How well do first-principles methods describe PuNi3 (R-3m)?

Density
- calculated, PBEsol: 12.86 g/cm³
- calculated, r2SCAN: 12.43 g/cm³
- measured: 11.8 g/cm³ (PuNi3 type, rhombohedral, X-ray)

Lattice constant a
- calculated, PBEsol: 4.856 Å
- measured: 5 Å (PuNi3 type)

Volume
- calculated, PBEsol: 13.56 Å³/atom
- calculated, r2SCAN: 14.04 Å³/atom
- calculated, SevenNet-l3i5 (machine-learned potential): 14.31 Å³/atom
- measured: 14.64 Å³/atom (diffraction)

Lattice constant c
- calculated, PBEsol: 23.9 Å
- measured: 24.35 Å (PuNi3 type)